{"formula": "BaSCNCl", "sg": "P2₁/m", "xc": "HSE06 hybrid DFT", "ΔHf [eV/atom]": -1.2}
{"formula": "baddeleyite (zirconium dioxide)", "case": "point defect Pd_Zr", "xc": "r2SCAN, against HSE06's band edges", "min(ET − EV, EC − ET) for the deepest defect level [eV]": 2.51}
{"formula": "(302) CaFe2O4-type La₂BaO₄ surface", "xc": "r2SCAN meta-GGA", "surface energy per unit area [J m-2]": 0.8}
{"formula": "H-type lanthanum disilicate", "xc": "SCAN", "V/N [A^3/atom]": 13, "observed": "volume 13.17 Å³/atom (diffraction)"}
{"formula": "Nd2Bi", "sg": "I4/mmm", "xc": "r2SCAN+rVV10", "V/N [A^3/atom]": 32}
{"formula": "(112̄8) Ru₂B₃ surface", "sg": "P6₃/mmc", "xc": "DFT-LDA", "work function Φ [eV]": 4.9}
{"formula": "(0001) PdZnLa₂O₆ surface", "sg": "R3̄", "xc": "the study of adsorption in HSE06+D4 (starting from r2SCAN's structures)", "hydrogen adsorption energy E_ads at the HSE06-D4 level [eV]": -1.342}
{"formula": "Co₂₄Fe₇As", "sg": "Pm3̄m", "xc": "r2SCAN meta-GGA", "V/N [A^3/atom]": 11}
{"formula": "TaSbO₄", "sg": "Pnna", "xc": "r2SCAN meta-GGA", "bulk modulus B [GPa]": 101}
{"formula": "SnBa₃P₃", "sg": "P2₁/c", "xc": "DD-r2SCANH with spin-orbit coupling", "calculated band gap Eg [eV]": 1.5}
{"formula": "Ca6Al2O", "sg": "C2/m", "xc": "r2SCAN+rVV10", "ΔHf [eV/atom]": -0.8}
{"formula": "BaTe2", "sg": "I4/mcm", "xc": "HSE06 with spin-orbit coupling where it matters, averaged at 300 K, over all directions", "HSE06 mean hole effective mass mh* [mₑ]": 0.40}
{"formula": "Ba2ZnSe3", "sg": "Pnma", "xc": "a fit to the RPA's screening (on r2SCAN's bands)", "reciprocal screening length [Å⁻¹]": 1.20}
{"formula": "(012) AlZnSbTe surface", "sg": "Pmm2", "xc": "r2SCAN+rVV10", "remark": "may be polar", "surface energy per unit area [J m-2]": 0.7}
{"formula": "ordered Mg₀.₂₅Cd₀.₇₅Se", "sg": "P4̄3m", "xc": "HSEsol", "V/N [A^3/atom]": 27}
{"formula": "(011̄2) CuBiTe₂ surface", "sg": "P3m1", "xc": "r2SCAN+rVV10", "surface energy per unit area [J m-2]": 0.4}
{"formula": "pyrite-type CdSe₂", "sg": "Pa3̄", "xc": "r2SCAN meta-GGA", "high-frequency dielectric constant ε∞": 8.88}
{"formula": "ZrTe3", "sg": "P21/m", "xc": "r2SCAN+D4", "elastic shear modulus [GPa]": 17, "elastic modulus (E) [GPa]": 43}
{"formula": "Ni₃O₄", "sg": "Fd3̄m", "xc": "r2SCAN meta-GGA", "ΔHf [eV/atom]": -1.1}
{"formula": "ordered Cd₀.₈Zn₀.₂O", "sg": "R3m", "xc": "HSE06 hybrid DFT", "calculated minimum direct band gap [eV]": 1.08, "observed": "Cd0.8Zn0.2O (alloy, Fm-3m): optical gap 2.52 eV (film, Optical gap)"}
{"formula": "Dy5Si2B8", "sg": "P4/mbm", "xc": "r2SCAN meta-GGA", "V/N [A^3/atom]": 14}
{"formula": "PdCa₃Ge₃", "sg": "C2/m", "xc": "r2SCAN meta-GGA", "ΔHf [eV/atom]": -0.8}
{"formula": "Ti₈YLa₇Sb₈O₄₈", "sg": "P312", "xc": "HSE06 hybrid DFT", "net magnetic moment μ [μB/atom]": 0.0}
{"formula": "(112) AlNi₂Y₂ surface", "sg": "Immm", "case": "no spin", "xc": "r2SCAN meta-GGA", "work function Φ [eV]": 3.5}
{"formula": "(101) Ga₂InAs₃ surface", "sg": "Cc", "xc": "r2SCAN+rVV10", "surface energy per unit area [J m-2]": 0.8}
{"formula": "(111) Cr₃B₂ surface", "sg": "P4/mbm", "xc": "r2SCAN meta-GGA", "surface energy per unit area [J m-2]": 3.3}
{"formula": "Ca3TeO6", "sg": "R-3", "xc": "r2SCAN+rVV10", "theoretical density [g/cm^3]": 4.11, "energy above the lowest-energy combination of other phases [meV atom⁻¹]": 8, "energy of cohesion [eV/atom]": 5.30}
{"formula": "Zn3Bi4Sb2", "sg": "P-1", "case": "(101) surface", "xc": "DFT (PBEsol)", "remark": "perhaps lowered by a distortion", "surface energy per unit area [J m-2]": 0.3}
{"formula": "(110) Pd₂Ni₅ surface", "sg": "Ibam", "xc": "r2SCAN meta-GGA", "work function Φ [eV]": 4.7}
{"formula": "GaSr₂Br", "sg": "Cmcm", "xc": "r2SCAN+rVV10", "ΔHf [eV/atom]": -1.1}
{"formula": "Pb₃BaO₄", "sg": "P3̄m1", "xc": "HSE06 hybrid DFT", "calculated minimum direct band gap [eV]": 2.70}
{"formula": "ZnTa₈", "sg": "I4/mmm", "xc": "r2SCAN meta-GGA", "elastic shear modulus [GPa]": 55, "elastic modulus (E) [GPa]": 149}